Calculated properties

At the DFT (r2SCAN) level, monoclinic MnNiZr8 in C2/m (2 + 2 superlattice) shows a volume of 20.6 Å³/atom.
At the hybrid DFT (HSE06) level, Hf2GaC in R3m shows an energy of formation of -0.82 eV/atom.
According to DFT (LDA), Fe2PtNi3 in P4/mmm has a density of states within about 0.4 eV of the Fermi level of 1.166 states/eV per atom, a spin polarisation near the Fermi level of -31.76 % and a largest spin moment on one atom of 2.644 μB.
At the DFT (LDA) level, rhombohedral ordered Ta1.5Nb1.5Pt in R32 (1 + 1 superlattice) shows a density of states within about 0.4 eV of the Fermi level of 1.039 states/eV per atom.
At the rev-vdW-DF2 level, monoclinic Pt2S2Se6SnZr in Pm (1 + 1 superlattice) shows a volume of 22.9 Å³/atom.
According to DFT (r2SCAN), RbAuC2 in P4/mmm has an onset of strong absorption (10 per μm) of 2.475 eV, a refractive index at 193 nm of 1.377 and an extinction coefficient at 193 nm of 0.497.
According to DFT (r2SCAN), Ta2Te2Se3S3 in C2 (2 + 2 superlattice) has a density of states within about 0.4 eV of the Fermi level of 0.294 states/eV per atom.
At the r2SCAN+rVV10 level, monoclinic ordered GeS0.5Te0.5 in Pm shows a median energy of the optical transitions of 2.707 eV.
According to DFT (r2SCAN), tetragonal CrGaRu2Zn in P4/mmm (1 + 1 superlattice) has an energy of formation of -0.08 eV/atom.
When TiAl3 (phase not stated) is measured, the band gap is 0 eV (metallic, no gap). At the r2SCAN+rVV10 level, D023 titanium trialuminide in I4/mmm shows a theoretical band gap of 0.00 eV.
According to r2SCAN+D3(BJ), monoclinic AsO6SbU in C2/m (2 + 2 superlattice) (remark: doubtful) has a mean electron mass of 6.74 m_e.
In the lab, Sr2CuO3 (Immm) shows a volume of 14.54 Å³/atom (diffraction). According to DFT-PBEsol, Sr2CuO3 in Immm has a volume of 14.2 Å³/atom.
According to hybrid DFT (HSE06), Co4Fe2AlGa in P4/mmm (1 + 1 superlattice) has a theoretical band gap of 0.00 eV.
According to r2SCAN-L, hexagonal Co2Fe2NiPt in P6/mmm (2 + 2 superlattice) has a net moment of 1.60 μB/atom.
According to DFT (r2SCAN), tetragonal Cd5Cu in P4/mmm has a density of states within about 0.4 eV of the Fermi level of 0.344 states/eV per atom.
At the DFT-PBEsol level, monoclinic magnesium silicon nitride in Cm shows a volume of 10.7 Å³/atom.